[HSE06+D3] GaSiSe (R-3m): computed bandgap energy = 1.5 eV
[hybrid DFT (HSE06)] NaGeBO4 (R3c): computed bandgap energy = 5.2 eV
[G0W0 with spin-orbit coupling] PbBiAuF8 (I-4): computed bandgap energy = 5.0 eV
[DFT (r2SCAN)] Tm2CuNiO6 (R3) (remark: 4f levels left out): computed bandgap energy = 0.0 eV
[optB86b-vdW] strontium hydride fluoride (F-43m): computed bandgap energy = 4.5 eV
[hybrid DFT (HSE06)] Hg2AlPSe2 (Cc): computed bandgap energy = 1.3 eV
[hybrid DFT (HSE06)] Ba2ZnTeO6 (Fm-3m): computed bandgap energy = 2.6 eV; vs experiment: Ba2ZnTeO6 (12-layer polytype, R-3m): band gap = 3.52 eV (powder, UV-visible absorption)
[hybrid DFT (HSE06)] Ba2Ge (Pnma): computed bandgap energy = 0.3 eV
[hybrid DFT (HSE06)] SrB2S4 (R-3): computed bandgap energy = 3.9 eV
[rev-vdW-DF2] RaAc2Te3S3 (Pmmn): computed bandgap energy = 0.0 eV
[hybrid DFT (HSE06)] SrMgSi (Pnma): computed bandgap energy = 0.3 eV
[r²SCAN+rVV10] Ge2SbTe2I3 (R3m): computed bandgap energy = 1.2 eV